Computed values

formula & space group & system & functional & theoretical band gap [eV] & observed \\
\hline
monoclinic lanthanum yttrium molybdenum nitride LaYMo$_2$N$_6$ & Pm & uniaxial [001] strain of +2.4%, laterally clamped & mTASK & 1.72 & - \\
cubic intermetallic CaPdCu$_4$ & F-43m & with the lattice vectors of CaPdAg$_4$ & HSE06 & 0.00 & - \\
rhombohedral ScSiSe$_3$ & R-3 & - & evGW@r2SCAN & 2.98 & - \\
TiAl3-type TaPd$_3$ & - & +3.6% [100] uniaxial strain & HSE06 & 0.00 & - \\
tetragonal barium indium oxide Ba$_3$In$_2$O$_6$ & I4/mmm & -1% [110] uniaxial strain & optB88-vdW & 0.88 & unstrained Ba3In2O6 (tetragonal, I4/mmm): band gap = 2.8 eV (powder) \\
trigonal Ca$_2$GeSe$_3$ & P-3m1 & - & DSH & 2.36 & - \\
cubic caesium silver bismuth chloride & - & -1.6% (001) biaxial strain & r2SCAN+D3(BJ)-ATM & 2.05 & unstrained Cs2AgBiCl6 (cubic double perovskite, Fm-3m): band gap = 2.77 eV (powder, optical absorption) \\
tetragonal intermetallic BaAl$_2$Sn$_2$ & I4/mmm & - & rev-vdW-DF2 & 0.00 & - \\
orthorhombic ordered Sc$_{0.5}$Ga$_{0.5}$N & Pmmn & - & PBEsol & 1.43 & - \\
monoclinic barium strontium magnesium arsenide BaSr$_2$Mg$_2$As$_4$ & C2/m & - & PBEsol & 0.00 & - \\
CsRb2AsF6 & R3 & on the lattice of CsRb2SbF6 & HSE06 & 6.10 & - \\
L21 TaCo$_2$Al & - & -1.5% (001) biaxial strain & M06-SX & 0.00 & - \\
tetragonal WO$_3$ (tungstic oxide) & P4/nmm & -2.4% (100) biaxial strain & HSE06 & 1.74 & unstrained WO3 (monoclinic, P21/c): band gap = 2.8 eV \\
tetragonal Al$_2$SiTe & I-42d & - & HSE06 & 1.59 & - \\
K2HSeI & P21/m & - & HSE06 & 4.13 & - \\
rhombohedral strontium copper silver arsenide Sr$_3$CuAg$_2$As$_3$ & R32 & -2% (10-10) biaxial strain & HSE12s & 0.00 & - \\